HSE12s run on CdLa3O (Pm-3m, #221), uniaxial strain ∥ [110]: +1% (remark: doubtful) finished: density of states within about 0.2 eV of the Fermi level = 0.572 states/eV per atom
PBEsol run on ordered In0.5Ga0.5VO4 (C2/m, #12) finished: shear modulus (Hill average) = 49.23 GPa, Young's modulus (Hill average) = 125.2 GPa, highest zone-centre vibration of the computed cell = 942.9 cm⁻¹, energy of mixing from InVO4 and GaVO4 in the Cmcm structure = -0.958 meV/atom, Poisson's ratio (Hill average) = 0.272, longitudinal speed of sound in a polycrystal = 5.859 km/s
r²SCAN run on AgRhCuSi (F-43m, #216), cell parameters taken from IrRhCuSi finished: density of states within about 0.2 eV of the Fermi level = 0.404 states/eV per atom, mean Fermi velocity = 8.025 10⁵ m/s, Drude plasma energy (mean over directions) = 7.770 eV, resistivity times mean free path, ρλ (mean over directions) = 7.205 10⁻¹⁶ Ω m²
PET-OMat-S (machine-learned potential) run on hexagonal MnCoGe (P63/mmc, #194), under biaxial strain of +0.8% in the (10-10) plane finished: energy relative to the unstrained cell = 1.136 meV/atom, mean in-plane stress, positive in tension = 1.790 GPa
r²SCAN+D4 run on Ba2Lu2O5 (P4/mmm), -3% biaxial strain in the (001) plane finished: mean electronic relative permittivity = 4.062, long-wavelength refractive index (mean over directions) = 2.015, birefringence (extraordinary less ordinary index) = 0.025
PET-OMAD-S (machine-learned potential) run on ordered PbCdS1.5Se0.5 (R-3m, #166) finished: elastic constant C44 = 35.26 GPa, Poisson's ratio (Hill average) = 0.315, longitudinal speed of sound in a polycrystal = 3.674 km/s, transverse speed of sound in a polycrystal = 1.909 km/s, elastic Debye temperature = 222.9 K
PBEsol run on Ti2Se (P63/mmc), -2.4% biaxial strain in the (0001) plane (remark: without LO-TO splitting) finished: highest zone-center phonon = 334 cm⁻¹
RPA@PBEsol run on Pd3Si (Pm-3m, #221) (remark: doubtful: it includes the strain energy of another functional's geometry) finished: formation energy = -0.4 eV per atom; vs measured: Pd3Si (Pnma): formation enthalpy -252.3 kJ/mol, or -0.65373 eV/atom
r²SCANh run on Ca3ZnN2O (P4/mmm, #123) finished: calculated band gap = 1.4 eV
r²SCAN+D3(BJ) run on Na2ThBr6 (P-31m, #162) finished: lattice constant a = 7.334 Å, lattice constant c = 6.371 Å, density = 4.238 g/cm³, mean distance to the nearest neighbour = 2.874 Å, mean distance from Br to its 3 nearest neighbours = 2.919 Å
BLYP run on cadmium sulphide (P3121, #152) finished: volume = 24 Å³ per atom; vs measured: CdS (F-43m): volume 24.81 Å³/atom (diffraction)
r²SCAN+SOC run on BaYZn (P4/mmm, #123) finished: density of states within about 0.2 eV of the Fermi level = 1.120 states/eV per atom
r²SCAN run on InCuSe2 (R-3m, #166) finished: calculated smallest direct gap = 0.748 eV; vs measured: InCuSe2 (I-42d): band gap 1.04 eV (298 K)
TM run on Zr2MoPt (Fm-3m, #225) finished: volume = 18 Å³ per atom
r²SCAN run on Nb4V2Cu3Au (Amm2, #38) finished: volume = 15 Å³ per atom
LDA run on ordered Ga0.5Al0.5As0.5Sb0.5 (Pmc21, #26) (remark: without LO-TO splitting) finished: highest zone-center phonon = 354 cm⁻¹
r²SCAN run on hexagonal-diamond germanium, uniaxial strain ∥ [1-100]: -2% (remark: doubtful: the gap is so narrow that the bands may be crossed or inverted) finished: calculated band gap = 0.1 eV
r²SCAN run on Pd5Sn (C2/m, #12), under biaxial strain of -3% in the (010) plane finished: longest distance from Pd to its first shell of neighbours = 2.864 Å, strain normal to the (010) plane = 4.122 %
HSE06 run on Nb2Mo2VCr3C4 (I4mm) finished: volume = 11 Å³ per atom
r²SCAN run on TaAl (P63/mmc, #194) finished: volume = 17 Å³ per atom
HSE06+D3(BJ) run on Ta2Se (P4/nmm, #129), +3% equibiaxial strain in (001), other strain components zero (remark: without LO-TO splitting) finished: highest zone-center phonon = 234 cm⁻¹
PBEsol run on ErPtBi (F-43m, #216) finished: magnetic moment = 0.9 μB per atom
PET-OMat-S (machine-learned potential) run on monoclinic gallium(III) sulfide, -1.5% [010] uniaxial strain, lateral dimensions fixed finished: lowest optical phonon at the zone centre (negative if imaginary) = 52.67 cm⁻¹
PET-OMat-S (machine-learned potential) run on ScNi2Si (P63/mmc) (remark: without LO-TO splitting) finished: highest zone-center phonon = 354 cm⁻¹
r²SCAN run on aluminum antimonide (P42/mnm, #136), uniaxial strain ∥ [110]: -1% finished: energy relative to the unstrained cell = 0.496 meV/atom, uniaxial stress, positive in tension = -0.506 GPa
PBEsol run on nickel germanide (P213, #198), cell parameters taken from NiSi (remark: without LO-TO splitting) finished: highest zone-center phonon = 317 cm⁻¹
PET-OMAD-S (machine-learned potential) run on distrontium cuprate (Immm, #71), under biaxial strain of +1% in the (010) plane finished: lowest optical phonon at the zone centre (negative if imaginary) = 114.8 cm⁻¹
r²SCAN run on KLi2SbSe4 (I-42m) finished: formation energy = -1.0 eV per atom
SevenNet-l3i5 (machine-learned potential) run on CZTS (I-4, #82), uniaxial strain ∥ [001]: +3% finished: volume = 20 Å³ per atom; vs measured: unstrained Cu2ZnSnS4 (I-4): volume 20.02 Å³/atom (293 K, diffraction)
HSE03 run on zinc-blende Si0.5Ge0.5 finished: calculated band gap = 1.0 eV; vs measured: Si0.5Ge0.5 (alloy, amorphous): optical gap 1.45 eV (film, hydrogenated a-Si,Ge:H, about 50 at.% Ge, glow discharge, Tauc plot)
HSE06 run on MgTiCuZn (F-43m, #216), under biaxial strain of +3% in the (110) plane (remark: without LO-TO splitting) finished: highest zone-center phonon = 286 cm⁻¹
r²SCAN run on ordered Cs0.25K0.75HO (P1, #1) finished: static dielectric constant = 10